Computed values

formula & space group & case & functional & remark & result & measured \\
\hline
Al4GaN5 & Immm & -2.4% biaxial strain in the (001) plane & PBEsol & without LO-TO splitting & highest optical phonon frequency at Γ 792 1/cm & - \\
AsGeO₆V & P312 & - & HSE06 & without LO-TO splitting & highest optical phonon frequency at Γ 745 1/cm & - \\
AgAuHfZn & F-43m & - & WC & - & average DOS within approximately ±0.2 eV of the Fermi level 0.353 states/eV per atom; average Fermi velocity 6.362 10⁵ m/s; single-crystal elastic constant C12 148.7 GPa & - \\
GeLi₂PbS₄ & I-42m & +1.2% uniaxial strain along [001] & LDA & - & energy relative to the unstrained structure 0.394 meV atom⁻¹; stress along the uniaxial loading direction (positive for tension) 0.521 GPa & - \\
F₆In₂MgZn & Fm-3m & - & r²SCAN & - & a 8.188 Å; mass density 5.244 g/cm3; mean nearest-neighbor separation 2.204 Å & - \\
Mg2Si & Fm-3m & at 6 GPa & HSE06 & - & calculated direct band gap 2.800 eV & Mg2Si (Fm-3m) at ambient pressure: smallest direct gap = 2.17 eV (roughly, at 77 K, by reflectivity) \\
Be₂P₃SbSi₂ & C2 & - & HSE06 & - & wavenumber of the lowest-lying optical phonon at the Brillouin zone centre (negative if imaginary) 142.0 1/cm & - \\
Ca₈N₄Se & F-43m & - & PBEsol & - & calculated band-gap energy 0.68 eV & - \\
Al₂C₃GaZr₆ & C2/m & - & HSE06 & - & average DOS within approximately ±0.4 eV of the Fermi level 0.277 states/eV per atom & - \\
Ba3Sr3P3ICl2 & Cm & - & r²SCAN & - & wavenumber of the lowest-lying optical phonon at the Brillouin zone centre (negative if imaginary) 59.54 1/cm & - \\
InGaSc2N4 & R3m & - & r²SCAN+rVV10+SOC & - & calculated band-gap energy 1.65 eV & - \\
ZnAl4Sb4S & R3m & +3.38% shear strain between [0001] and [1-100] & OFR2 & - & energy relative to the unstrained structure 2.501 meV atom⁻¹; stress in shear 0.849 GPa & - \\
ordered HfSi₀.₅Ge₀.₅ & Amm2 & on the lattice of Ti2SiGe & PBEsol+SOC & doubtful & average Fermi velocity 5.144 10⁵ m/s & - \\
Ag₂AuIn & P4/mmm & - & N12 & - & single-crystal elastic constant C33 98.29 GPa; single-crystal elastic constant C44 38.23 GPa; Hill-averaged Poisson ratio 0.413; isotropic aggregate VP 3.112 km s⁻¹; aggregate shear-wave velocity VS 1.198 km s⁻¹; Debye temperature derived from elastic moduli 152.9 K & - \\
C₄Nb₂TaW & Cm & - & rev-vdW-DF2 & - & average volume per atom 11.3 A^3/atom & - \\
Pt₄SiSn₃Ti₄ & Pmm2 & - & PBEsol & - & Debye temperature derived from elastic moduli 317.2 K & - \\